Calculated properties

MACE-MPA-0 (machine-learned potential) gives AlB3NP3 [Pm] a K_0 of 140 GPa.
r²SCAN gives orthorhombic CoPdZrSi2 [F222] (F222-ordered) a density of states within about 0.4 eV of the Fermi energy of 0.582 states/eV per atom and an energy relative to the ordered I-4m2 structure of -25.57 meV/atom.
r²SCAN gives orthorhombic YPd2Zn [Pmma] (at the lattice parameters of YNi2Zn) an average distance from each atom to its closest neighbor of 2.480 Å and a first-shell ⟨d⟩ at the Pd site of 2.686 Å.
SevenNet-l3i5 (machine-learned potential) gives tetragonal LaY3Ag2 [P4/mmm] an atomic volume of 28.1 A^3/atom.
HSE06 predicts that rhombohedral silver gallium disulfide (AgGaS2) [R-3m] (+0.75% shear, axes [11-20] and [1-100]) (remark: doubtful) has a conduction-band effective mass of 0.33 m₀.
GGA-PBEsol predicts that cubic TiCo4Pt [F-43m] (-1.5% (111) biaxial strain, out-of-plane dimension fixed) has a net spin moment of 0.88 μB/atom.
As measured, CoTeMoO6 (P21212) has an ordered moment of 3.13 μB (for Co, 10 K, powder neutron diffraction). r²SCANh gives orthorhombic CoTeMoO6 [P21212] (remark: not the ground state) a largest atomic spin magnetic moment of 2.748 Bohr magnetons.
rVV10 gives monoclinic C4H4N8O2 [P21/c] (uniaxially strained by +2.4% along [001]) a conduction-band effective mass of 5.42 m₀.
LDA predicts that RbTiBr3 [P63/mmc] has a net spin moment of 0.24 μB/atom.
HSE06 predicts that tetragonal Ta4RhFe3 [P4/mmm] (+1.5% shear, axes [100] and [001]) has a net spin moment of 0.66 μB/atom.
SevenNet-0 (machine-learned potential) predicts that monoclinic Ga3Al2N2As3 [Cm] has a K_0 of 70 GPa.
GGA-PBEsol predicts that triclinic LaY5Sc2O12 [P1] has an atomic volume of 14.2 A^3/atom.